First-principles data

Fe2VGa (Fm-3m) | r²SCAN | modulus of rigidity 97 GPa | modulus of elasticity in tension 242 GPa
ordered In<sub>0.5</sub>Al<sub>0.5</sub>N (Pmc2<sub>1</sub>, orthorhombic), Cu on the In site (CuIn) | r2SCAN, against HSE06's band edges | donor transition level below the conduction band minimum 2.00 eV | acceptor CTL w.r.t. VBM 1.45 eV | energy separation between the deepest defect level and the nearest band edge 1.05 eV
CaAg<sub>2</sub>Al<sub>3</sub> (P6/mmm, hexagonal) | GGA-PBEsol | modulus of rigidity 53 GPa | modulus of elasticity in tension 130 GPa
NdBN (Cmcm, orthorhombic), neutral N vacancy (VN) | r²SCAN (remark: 4f moments left out) | ΔM<sub>tot</sub> per vacancy 0.00 Bohr magnetons
Sr<sub>3</sub>Bi<sub>2</sub>O (Pbam, orthorhombic), no spin | r²SCAN | crystal density 6.22 g cm⁻³ | cohesive energy 3.73 eV per atom | DOS at E<sub>F</sub> 0.078 per eV per atom
Co4Pt (P21/m) | r2SCAN+rVV10 | site magnetic moment (max.) 2.02 Bohr magnetons | magnetisation μ<sub>0M</sub> 1.57 T | Fermi-level spin polarization magnitude 65 % | energy by which FM order is favored over the best competing order 121 meV per magnetic atom
Bi<sub>7</sub>WAs<sub>8</sub>S<sub>24</sub> (P1, triclinic) | r2SCAN+rVV10 | magnetization M 0.0 μB per atom
(112)-oriented Be<sub>8</sub>AlSn<sub>7</sub>As<sub>16</sub> surface (I-4, tetragonal) | r²SCAN | specific surface energy 0.9 J/m^2
CaMg<sub>12</sub> (I4/mmm, tetragonal) | r²SCAN | bulk elastic modulus 37 GPa
(104)-oriented Th<sub>4</sub>SbTe<sub>3</sub> surface (P4/mmm, tetragonal) | r²SCAN (remark: on (104), next to Th) | DFT-r2SCAN reaction barrier for NH<sub>3</sub> dissociation from the adsorbed molecular precursor 0.65 eV | adsorption energy ΔE<sub>ads</sub> of NH<sub>3</sub> dissociated into neighboring fragments, calculated with r2SCAN -2.70 eV | E<sub>TS</sub> for NH<sub>3</sub> dissociation in r2SCAN -0.389 eV
beta-molybdenum digermanide (I4/mmm, tetragonal) | r²SCAN | V/N 15 Å³/atom [experiment: MoGe2 (Pnma): volume 15.65 Å³/atom (diffraction)]
La<sub>17</sub>YBi<sub>6</sub>O<sub>36</sub> (P1, triclinic) | r2SCANh | formation energy -3.1 eV per atom